Computed values

Formula  Space group  Case  measured  Theory  Remark  Result
In2Sc3AlN6  #8  -  -  PBEsol  doubtful  average electron effective mass 0.51 mₑ
Ga2Al2P3As  #38  neutral arsenic monovacancy (V_As), periodic cell with 32 atoms  -  PBE  doubtful  M_tot per cell 0.201 Bohr magnetons; maximum local spin moment 0.022 Bohr magnetons
Heusler LiAg2Sn  Fm-3m  -  a = 6.592 Å (293 K, diffraction)  PBEsol  -  unit-cell edge length a 6.548 Å
CO2  -  slab cut parallel to the (0001) plane, approximately 8 Å thick  -  PW91  -  computed Eg^dir 5.557 eV
Pt3CuAl4  #146  tin incorporated on the aluminum sublattice (Sn_Al) (next to 1 Cu and 6 Pt), 6.25% Sn substitution  -  PBEsol  -  density of states within about 0.4 eV of the Fermi energy 0.245 states/eV per atom
ZrSnTe4  #10  -  -  r²SCAN  -  density of states within about 0.4 eV of the Fermi energy 0.458 states/eV per atom
CaCo2As2  -  slab cut parallel to the (101) plane, ≈11-Å-thick layer, indices in the ordered crystal's lattice basis  -  PBE  -  net magnetic moment μ 0.09 μB per atom
NbMoSe4  P-6m2  neutral Nb vacancy, 24-atom cell  -  LDA  -  density of states within about 0.4 eV of the Fermi energy 0.287 states/eV per atom
Al2AsSb  #156  -  -  HSE06@PBE  -  computed Eg 0.93 eV
Au3Ag(010) slab  #12  d_slab = 8.6 Å  -  PW91  doubtful: it includes the strain energy of another functional's geometry  surface energy σ 1.18 J m-2
Zn2TeSe  #115  -  -  LDA  doubtful: it includes the strain energy of another functional's geometry  ZnTe–ZnSe mixing energy (F-43m endmembers as reference) 23.66 meV per atom
MoSiC2  R3m  Ga substituting for Si, 1 in 7  -  PBEsol  -  unit-cell edge length a 3.124 Å; c-axis length 16.51 Å; mean dopant–neighbour distance over the 4 closest atoms 2.044 Å; ΔV/V (per-atom volumes) 1.260 %
fcc Ni(001) slab  -  d_slab = 14.1 Å  work function 5.22 eV ((001) face)  PBE  -  workfunction 4.89 eV
KSb2  #227  neutral oxygen at an interstitial site (O_i), supercell of 24 atoms, under potassium-rich conditions  -  MACE-MPA-0 (machine-learned potential)  doubtful: the cell's symmetry or starting geometry may have kept it from a lower structure  energy of formation -2.41 eV
WMo3S8  Pmm2  neutral Mo vacancy (site 1 of 3), 24-atom cell, from the pure elements  -  PET-OMat-S+D3(BJ) (machine-learned potential)  -  energy of formation 6.67 eV
HfSnO4(100) slab  #65  d_slab = 10.1 Å  -  PBE  -  surface energy σ 1.02 J m-2